Q: What does VASP (PBE) give for ⅔ P + ⅓ CF3 on Si(111) at −0.5% strain?
A: The grafting energy is 0.184 eV per site, the ionisation potential is 6.08 eV and the electron affinity is 5.55 eV.

Task: estimate the r²SCAN result for YPd2P2 (I4/mmm).
Answer: formation energy -1.02 eV per atom

Task: estimate the DFT code (PBEsol) result for TiN: the TiN(001) surface with 1 Cl, 1 O and 1 H added, and 1 Ti removed, structure b90c6d.
Answer: energy from the start 0.69 eV

Q: What does HSE give for CaInI$_{3}$ (Cmcm)?
A: The calculated least direct gap is 3.84 eV and the density is 4.35 g/cm³.

Task: estimate the r²SCAN result for PdP$_{3}$ (Im-3).
Answer: volume 17.1 Å³ per atom

Q: What does r²SCAN+rVV10 give for CrUO5(SeO4) (P-1)?
A: The formation energy is -1.84 eV per atom.

Q: What does GGA-PBE give for V8Pt (P-3m1)?
A: The formation energy is -0.19 eV per atom.

Task: estimate the r²SCAN result for Fe3GaAlB3 (Pmma).
Answer: density 6.34 g/cm³, energy above competing phases 35 meV/atom, cohesive energy 5.10 eV/atom and states at Fermi level 0.21 per eV per atom

Q: What does r²SCAN+rVV10 give for Ba2YGaTe5 (Cmc21)?
A: The density is 5.56 g/cm³, the energy above competing phases is 0 meV/atom and the cohesive energy is 4.24 eV/atom.

Q: What does our DFT code (r²SCAN) give for ZnTe doped to 10^19.25 cm⁻³ with arsenic and grown at 700 °C with the anion chemical potential a fraction 0.5 of the way from the anion-poor to the anion-rich limit (remark: an upper limit)?
A: The log10 of the compensating charge per cm³ is 12.

Q: What does r²SCAN+rVV10 give for BaSrZr2O6 (Fm-3m)?
A: The formation energy is -3.63 eV per atom.

Task: estimate the r²SCAN result for L21 Cu$_{2}$TiIn.
Answer: formation energy -0.16 eV per atom

Q: What does r²SCAN give for Th$_{7}$As$_{4}$O$_{8}$ (P2/m)?
A: The volume is 20.5 Å³ per atom.

Task: estimate the DFT code (PBEsol) result for Si: the Si(001) surface with 4 Cl and 2 Si added, structure ba7151.
Answer: energy from the start -1.67 eV

Task: estimate the r²SCAN+rVV10 result for β-GaSe (P63/mmc).
Answer: volume 24.6 Å³ per atom
In the lab, it shows a volume of 24.24 Å³/atom (diffraction).

Q: What does r²SCAN give for BaPdP (P2$_{1}$/c)?
A: The density is 6.02 g/cm³, the energy above competing phases is -80 meV/atom and the cohesive energy is 4.28 eV/atom.